pyrochlore yttrium hafnate (space group Fd-3m, no. 227) / r²SCAN / ω_max(Γ) without LO-TO splitting: 800 cm-1 / frequency of the most intense Raman mode in the 120–400 cm⁻¹ range: 311 cm-1 / absolute Raman efficiency of the dominant line in the 120–400 cm⁻¹ window: 165.2 10⁻⁹ per cm and steradian / area of the dominant Raman band in the 120–400 cm⁻¹ window normalised to the whole-spectrum area: 58 % / Raman efficiency summed over all non-longitudinal modes between 120 and 400 cm⁻¹: 200.4 10⁻⁹ per cm and steradian
GdScO3 (space group Pnma) / r²SCAN / ω_max(Γ) without LO-TO splitting: 663 cm-1 / strongest IR peak intensity normalized to the sum of all IR intensities: 13 % / I_IR of the most intense line: 687 km/mol per formula unit / summed intensity of all IR-active modes per unit volume: 84.47 km/mol per Å³; vs experiment: highest zone-centre phonon = 669 cm⁻¹ (single crystal, polarized Raman scattering at room temperature)
YGa (space group Cmcm) / r²SCAN / ω_max(Γ) without LO-TO splitting: 206 cm-1 / lowest optical phonon frequency: 104 cm-1 / in-phase vibration frequency of Y and its periodic replicas: 123.2 cm-1
BaZr(PO4)2 (space group P-3m1, no. 164) / r²SCAN / ω_max(Γ) without LO-TO splitting: 1210 cm-1 / bulk modulus under hydrostatic pressure: 65 GPa
CsSb2F7 (space group C2/c) / r2SCAN+rVV10 / ω_max(Γ) without LO-TO splitting: 555 cm-1 / absolute Raman efficiency of the dominant line in the 120–400 cm⁻¹ window: 15.1 10⁻⁹ per cm and steradian / area of the dominant Raman band in the 120–400 cm⁻¹ window normalised to the whole-spectrum area: 5 % / Raman efficiency summed over all non-longitudinal modes between 120 and 400 cm⁻¹: 77.0 10⁻⁹ per cm and steradian
γ-triphosphorus pentanitride (space group Imm2, no. 44) / r²SCAN / ω_max(Γ) without LO-TO splitting: 1194 cm-1 / absolute Raman efficiency of the dominant line in the 700–1400 cm⁻¹ window: 114.4 10⁻⁹ per cm and steradian / area of the dominant Raman band in the 700–1400 cm⁻¹ window normalised to the whole-spectrum area: 16 % / Raman efficiency summed over all non-longitudinal modes between 700 and 1400 cm⁻¹: 252.8 10⁻⁹ per cm and steradian
Sc2ZrOs2Cd (space group P4/mmm, no. 123) / r²SCAN / ω_max(Γ) without LO-TO splitting: 299 cm-1 / lowest optical phonon frequency: 80 cm-1 / rms vibrational wavenumber: 154 cm-1
samarium metaborate (space group C2/c, no. 15) / r²SCAN / ω_max(Γ) without LO-TO splitting: 1445 cm-1 / frequency of the most intense Raman mode in the 120–400 cm⁻¹ range: 365 cm-1 / absolute Raman efficiency of the dominant line in the 120–400 cm⁻¹ window: 19.8 10⁻⁹ per cm and steradian / area of the dominant Raman band in the 120–400 cm⁻¹ window normalised to the whole-spectrum area: 14 % / Raman efficiency summed over all non-longitudinal modes between 120 and 400 cm⁻¹: 59.1 10⁻⁹ per cm and steradian